Simulation summary

Within HSE06, Pb2BiVO6 (space group P4/mmm) (remark: not the ground state) is found to have a max. atomic spin moment ms of 1.012 μB.

CrMnV2O8 (space group C2/m) was studied in r²SCAN, where its max. atomic spin moment ms equals 3.730 μB.

Within PBEsol, CuMnO2 (space group P-1) is found to have a max. atomic spin moment ms of 3.476 μB. When it is measured, the ordered moment is 3.05 μB (triclinic, magnetically ordered, powder, for Mn, earlier neutron diffraction).

Within r²SCAN, TlFePO4 (space group C2/c) is found to have a max. atomic spin moment ms of 3.650 μB.